* As<sub>2</sub>Ba<sub>3</sub>Ca<sub>3</sub>P<sub>4</sub> (space group #189), neutral As<sub>i</sub> defect, relative to the pure elements, supercell of 36 atoms: r2SCAN defect formation enthalpy ΔH<sub>f</sub> 1.07 eV
* CuFePd<sub>3</sub> (space group #63): PBEsol+DMFT largest paramagnetic-state d-shell local moment at long times 2.943 μ_B, highest instantaneous on-site magnetic moment of the d electrons 3.056 μ_B
* IrNb<sub>4</sub>Pd<sub>3</sub>Si<sub>4</sub> (space group #6), neutral V<sub>Si</sub> defect (site 4 of 4), 24-atom simulation cell: mBEEF DOS within ~0.4 eV of E<sub>F</sub> 0.504 states/eV per atom
* Pb<sub>5</sub>SSe<sub>7</sub>Sn<sub>3</sub> (space group #6), neutral Pb<sub>Se</sub> defect (site 1 of 7), relative to the pure elements, supercell of 32 atoms: HSE06 (remark: doubtful: it includes the strain energy of another functional's geometry) defect formation enthalpy ΔH<sub>f</sub> 2.65 eV
* CN<sub>5</sub>Nb<sub>4</sub>Ta<sub>2</sub> (100) surface (space group #12), 5.6 Å thin film: PBEsol DOS within ~0.2 eV of E<sub>F</sub> 0.462 states/eV per atom
* rutile GeO<sub>2</sub> (space group #136), Be<sub>Ge</sub> defect, sublattice concentration 1/8: r2SCAN unit-cell edge length a 4.398 Å, cell parameter along the c axis 2.848 Å, average bond length at the dopant site (6 nearest neighbors) 1.853 Å, change in cell volume per atom -1.356 %
* orthorhombic AgCNS, Te<sub>S</sub> defect, sublattice concentration 1/8: HSE06 computed largest spacing between adjacent energy levels near the Fermi level 3.196 eV, computed energy separation between the highest filled and lowest empty states 3.196 eV; vs experimental value: AgCNS (C2/c): band gap = 3.4 eV (powder, nanostructure, diffuse reflectance)
* CoNbO<sub>6</sub>Sr<sub>2</sub> (space group #225): HSE06 computed largest spacing between adjacent energy levels near the Fermi level 3.681 eV, computed energy separation between the highest filled and lowest empty states 3.681 eV
* AgAuBr<sub>6</sub>Cs<sub>8</sub> (space group #71): MACE-MPA-0 (machine-learned potential) ΔE<sub>f</sub> -1.47 eV atom⁻¹
* Au<sub>4</sub>HfHg (space group #12): vdW-DF-cx computed bandgap 0.00 eV
* ScTeSe4 (space group C2/m), sheet, 2 layers: mBEEF DOS within ~0.2 eV of E<sub>F</sub> 0.479 states/eV per atom
* Mo2Zn9Al3 (space group P-3m1), neutral Mo vacancy, 42-atom cell: r2SCAN+rVV10 DOS within ~0.4 eV of E<sub>F</sub> 0.272 states/eV per atom
* 1T-PtS<sub>2</sub>, Pb<sub>Pt</sub> defect, sublattice concentration 1/9: rev-vdW-DF2 computed largest spacing between adjacent energy levels near the Fermi level 0.806 eV, computed energy separation between the highest filled and lowest empty states 0.806 eV; vs experimental value: undoped PtS2 (P-3m1): band gap = 0.95 eV (layer-type structure)
* AlC<sub>3</sub>Nb<sub>2</sub>Zr (space group #8): HSE06 DOS within ~0.4 eV of E<sub>F</sub> 0.262 states/eV per atom, excess enthalpy over a mechanical mixture of C2/m Zr<sub>2</sub>Nb<sub>2</sub>C<sub>3</sub> and C2/m Al<sub>2</sub>Nb<sub>2</sub>C<sub>3</sub> 42.09 meV atom⁻¹
* NP-LaPdSn (001) surface, 11.9 Å thin film: optB88-vdW DOS within ~0.2 eV of E<sub>F</sub> 0.606 states/eV per atom
* AlMg<sub>6</sub>Zn (space group #156): HSE06 DOS within ~0.4 eV of E<sub>F</sub> 0.342 states/eV per atom
* InSe<sub>2</sub>Y (space group #166), neutral V<sub>Se</sub> defect, 28-atom simulation cell: HSE06 computed largest spacing between adjacent energy levels near the Fermi level 1.058 eV, computed energy separation between the highest filled and lowest empty states 1.058 eV
* γ′-Co<sub>4</sub>N, Sn<sub>Co</sub> defect (12-fold site), sublattice concentration 1/32: r2SCAN DOS within ~0.4 eV of E<sub>F</sub> 0.832 states/eV per atom, spin polarization near E<sub>F</sub> -76.24 %, cell spin magnetic moment 50.75 μ_B, maximum site-projected spin moment 2.139 μ_B
* AuGeAs2 (space group I-42d), neutral As vacancy, 32-atom cell: PBEsol DOS within ~0.4 eV of E<sub>F</sub> 0.430 states/eV per atom
* Br<sub>6</sub>Li<sub>2</sub>MnTl (100) surface (space group #2), 10.4 Å thin film: r2SCAN maximum site-projected spin moment 3.903 μ_B
* Hf<sub>3</sub>N<sub>2</sub>Sc (space group #164): SG4 DOS within ~0.4 eV of E<sub>F</sub> 0.716 states/eV per atom
* MoV (110) surface (space group #227), 8.6 Å thin film: r2SCAN+D3(BJ)-ATM (remark: doubtful) DOS within ~0.2 eV of E<sub>F</sub> 0.998 states/eV per atom
* Ba<sub>2</sub>Ir<sub>2</sub>O<sub>9</sub>Sr<sub>2</sub> (space group #164): MACE-MPA-0 (machine-learned potential) (remark: doubtful: the cell and its end members may not have kept one structure) excess enthalpy over a mechanical mixture of P-3m1 Ba<sub>4</sub>Ir<sub>2</sub>O<sub>9</sub> and P-3m1 Sr<sub>4</sub>Ir<sub>2</sub>O<sub>9</sub> 29.84 meV atom⁻¹
* AgAu<sub>6</sub>Sn<sub>5</sub> (space group #6), Zn<sub>Ag</sub> defect, sublattice concentration 1/4: r2SCAN substitutional energy -0.44 eV
* F<sub>7</sub>Lu<sub>2</sub>Tl (100) surface (space group #65), 13.7 Å thin film: PBEsol surface energy γ 0.40 J/m²
* Mn2GeBr6 (space group C2/m): HISS maximum site-projected spin moment 4.692 μ_B
* AgIn<sub>3</sub>Zr<sub>5</sub> (space group #193): LDA DOS within ~0.4 eV of E<sub>F</sub> 0.934 states/eV per atom
* CuHfInPt (110) surface (space group #216), 6.8 Å thin film: HSEsol+SOC (remark: doubtful: it includes the strain energy of another functional's geometry) surface energy γ 1.81 J/m²
* CoPRh (100) surface (space group #129), 14.0 Å thin film: HSE06 DOS within ~0.2 eV of E<sub>F</sub> 0.485 states/eV per atom
* Bi<sub>2</sub>OSr<sub>3</sub> (110) surface (space group #63), 7.5 Å thin film: r2SCAN+D3(BJ) work function 2.45 eV
* NiRhSb<sub>2</sub>Sr (100) surface (space group #129), 8.9 Å thin film: r2SCAN computed bandgap 0.00 eV
* Ba4SnP (space group P4/mmm), (101) surface, 9.1 Å film: r2SCAN surface energy γ 0.35 J/m²